DFT results

DFT-PBEsol predicts that 3R-silver indium oxide (remark: without LO-TO splitting) has a highest zone-center phonon of 601 cm⁻¹. Experimentally, it has a highest zone-centre phonon of 614 cm⁻¹ (3-layer polytype, powder, Raman).

DFT-r2SCAN predicts that orthorhombic Rh4AgLi (No. 47) (+3.6% shear strain between [010] and [001]) (remark: without LO-TO splitting) has a highest zone-center phonon of 529 cm⁻¹.